compound	symmetry	case	theory	remark	result	experiment
gallium monophosphide	-	under biaxial strain of +1.2% in the (001) plane	RPBE+D3	-	harmonic average of the effective mass of holes over crystal directions 0.197 m_0; ΔE vs. the undeformed cell 2.317 meV atom⁻¹; average of the two in-plane principal stresses (tension taken as positive) 1.498 GPa	unstrained GaP (cubic, F-43m): hole mass 0.6 m_e
orthorhombic Ga₂InP₂As	Imm2, #44	-1.6% uniaxial deformation along [100]	GGA-PBEsol	-	ΔE vs. the undeformed cell 2.029 meV atom⁻¹; σ_uniaxial (tensile > 0) -1.820 GPa	-
HfSnS4	P3m1	+1% biaxial strain in the (0001) plane	GW (G₀W₀@LDA)	-	calculated Eg (direct) 2.630 eV	-
rhombohedral Zr₂Nb₃C₂N₃	R3m, #160	-	vdW-DF2	-	DOS near EF (about ±0.2 eV) 0.381 states/eV per atom	-
hexagonal AuBeSb (gold beryllium antimonide)	P6₃mc, #186	-	PET-MAD-S 1.6 (machine-learned potential)	-	isotropic shear modulus μ (Hill approximation) 15.24 GPa; modulus of elasticity (Hill average) 42.64 GPa; elastic constant C11 109.2 GPa; elastic constant C12 93.13 GPa; elastic constant C13 44.00 GPa; elastic constant C33 82.51 GPa	-
h-BN	P63/mmc	at 3 GPa	r2SCAN+rVV10	-	ΔV/V -5.764 %	-
rhombohedral zinc tin trioxide	R32, #155	biaxially strained by +2% in the (0001) plane, cell otherwise fixed	GGA-PBEsol	-	ΔE vs. the undeformed cell 10.93 meV atom⁻¹; average of the two in-plane principal stresses (tension taken as positive) 7.739 GPa	-
TiNiSi	F-43m	-1.2% biaxial strain in the (110) plane	PET-MAD-S 1.6 (machine-learned potential)	-	ΔE vs. the undeformed cell 4.531 meV atom⁻¹; average of the two in-plane principal stresses (tension taken as positive) -4.420 GPa	-
monoclinic ordered Ga₀.₅Al₀.₅Sb	Cm, #8	-	r²SCAN	-	V/N 29 Å^3/atom	-
hexagonal scandium(III) nitride	P-6m2, #187	-	GGA-PBE	-	V/N 12 Å^3/atom	ScN (Fm-3m): volume 11.46 Å³/atom (diffraction)
tetragonal In₂Al₅P₇ (indium aluminum phosphide)	I-4m2, #119	-	GGA-PBEsol	-	harmonic average of the effective mass of holes over crystal directions 0.313 m_0	-
tetragonal intermetallic Ga₂Ir	P4/mmm, #123	-	GGA-PBEsol	without LO-TO splitting	top zone-centre optical mode 249 cm-1	-
orthorhombic Cd₂SnZnO₄ (cadmium tin zinc oxide)	Pmm2, #25	-	PBE+D3(BJ)	-	a-axis length 3.560 Å; lattice parameter b 7.441 Å; cell length c 4.714 Å; theoretical density 6.288 g/cc; mean NN distance 2.068 Å; shortest Cd nearest-neighbour distance 2.158 Å	-
trigonal Zr₃CN₂	P-3m1, #164	+1.5% uniaxial deformation along [1-100]	AM05	-	DOS near EF (about ±0.2 eV) 0.293 states/eV per atom	-
hexagonal Nb₅N₆ (niobium nitride)	P6₃/mcm, #193	+3.6% uniaxial deformation along [11-20]	GGA-PBEsol	doubtful	DOS near EF (about ±0.4 eV) 0.288 states/eV per atom	-
tetragonal KScHf₂O₆ (potassium scandium hafnium oxide)	P4/mmm, #123	-	GGA-PBEsol	-	harmonic average of the effective mass of holes over crystal directions 1.187 m_0	-
SnMgO2	P4mm	-	r2SCAN+D3(BJ)	-	calculated energy gap 1.8 eV	-
galena (lead monosulfide)	-	-	GGA-PBEsol	-	calculated Eg (direct) 0.194 eV	smallest direct gap 0.41 eV (rocksalt, 300 K, direct)
trigonal CrFeSb₂ (chromium iron antimonide)	P-3m1, #164	-	DFT-LDA	doubtful: the run may have ended in a false, metastable or unconverged electronic or spin state	magnetic moment 0.0 μB/atom	-
NaBr	Fm-3m	on the lattice of AgBr	DFT-LDA	-	bulk modulus K 43 GPa	unstrained NaBr (rocksalt, Fm-3m): bulk modulus 19.9 GPa (293 K)
hcp Au	P63/mmc	-0.8% biaxial strain in the (11-20) plane	GGA-PBE	-	lowest zone-center optical phonon frequency (negative if imaginary) 37.96 cm-1	-
monoclinic ThZr₂O₆ (thorium zirconium oxide)	C2/m, #12	-	r²SCAN	-	electron effective mass m* 1.70 m_0	-
Mg2CdHgTe4	Cm	+1.5% biaxial strain in the (001) plane, other dimensions held	MACE-MPA-0 (machine-learned potential)	-	ΔE vs. the undeformed cell 3.732 meV atom⁻¹; average of the two in-plane principal stresses (tension taken as positive) 1.085 GPa	-
WNbTe4	-	sheet, +1% biaxial strain in its plane	r²SCAN	-	E_vac − EF 5.0 eV	-
YCoO3	Pnma	-	GGA-PBE	-	a-axis length 5.495 Å; lattice parameter b 7.399 Å; cell length c 5.152 Å; theoretical density 6.209 g/cc; mean NN distance 2.004 Å	a = 5.419, b = 7.366, c = 5.139 Å (300 K, neutron powder diffraction, on the paper's own axes)
monoclinic silver plumbite	C2/c, #15	under biaxial strain of -4.5% in the (001) plane	r²SCAN	-	longest Ag–X distance (X = first-shell neighbor) 2.100 Å; relative change in the (001) interplanar spacing 4.928 %	-
orthorhombic ordered Hf₀.₂₅Zr₀.₇₅O₂	Amm2, #38	-	GGA-PBE	doubtful: it includes the strain energy of another functional's geometry	enthalpy of formation -3.4 eV per atom	-
AlB3N4	Imm2	at 6 GPa	PBE+D3(BJ)	-	electron effective mass m* 0.45 m_0	-
orthorhombic ScBN₂	Pmmn, #59	at the lattice parameters of AlBN₂	rev-vdW-DF2	-	electron effective mass m* 0.66 m_0	-
hexagonal SbTaC₂	P6₃mc, #186	at the lattice parameters of SbVC₂	DFT-LDA	-	DOS near EF (about ±0.2 eV) 0.412 states/eV per atom	-
orthorhombic MgCrPBr	Pmm2, #25	strained +4.5% in shear between [010] and [001]	HSE	-	magnetic moment 1.0 μB/atom	-
Hf2ZrS2Se4	Cm	-	DFT-LDA	doubtful: it includes the strain energy of another functional's geometry	enthalpy of formation -1.5 eV per atom	-